Computed values

PBEsol+D3 run on Ca2HN (P-3m1), (11-20)-oriented surface, 3.5 Å film finished: computed lowest direct band-gap energy E_dir = 0.387 eV
MS2 run on MgZnO2, (010) film, about 11 Å thick ({10-10} on the underlying hexagonal axes) finished: computed lowest direct band-gap energy E_dir = 1.801 eV
PBE run on AlGa2N3 (Imm2), (010)-oriented surface, 9.5 Å film finished: computed lowest direct band-gap energy E_dir = 2.241 eV [measured: AlGa2N3 (alloy, P63mc): band gap 4.09 eV (film, photoluminescence peak)]
PBE run on La2SSe2 (P-6m2) finished: computed lowest direct band-gap energy E_dir = 1.583 eV
HSE03 run on Al2SeTe (R3m), two-dimensional crystal, 1 layer finished: computed lowest direct band-gap energy E_dir = 2.571 eV
PBE+D3(BJ) run on CdI2 (R3m), sheet, 2 layers finished: computed lowest direct band-gap energy E_dir = 2.498 eV [measured: CdI2 (P63mc): smallest direct gap 3.8 eV (at an unstated temperature, by optical reflectivity, on a single crystal)]
PBEsol+U run on HfO4Ti (I-4m2), (100)-oriented surface, 5.9 Å film finished: computed lowest direct band-gap energy E_dir = 3.110 eV
HSE06@PBE run on Se2SnZn (R3m) finished: computed lowest direct band-gap energy E_dir = 0.873 eV
HSE06+D4 run on Cd2O4Si (Pbam), (010)-oriented surface, 9.7 Å film finished: computed lowest direct band-gap energy E_dir = 1.959 eV
PBE0@PBE run on ferroelectric LiO3Ta (R3c), (11-20)-oriented surface, 5.1 Å film finished: computed lowest direct band-gap energy E_dir = 6.397 eV [measured: bulk LiO3Ta (R3c): smallest direct gap 4.9 eV (298 K)]
PBEsol run on LiNbO3 (C2/c), (001)-oriented surface, 4.9 Å film finished: computed lowest direct band-gap energy E_dir = 3.056 eV [measured: bulk LiNbO3 (R3c): smallest direct gap 3.8 eV (single crystal, optical absorption)]
HSE06@PBE run on BN (P-6m2), two-dimensional crystal, 3 layers finished: computed lowest direct band-gap energy E_dir = 5.929 eV [measured: BN (hexagonal (layered), P63/mmc): smallest direct gap 6.42 eV (film, 300 K, photocurrent excitation spectroscopy)]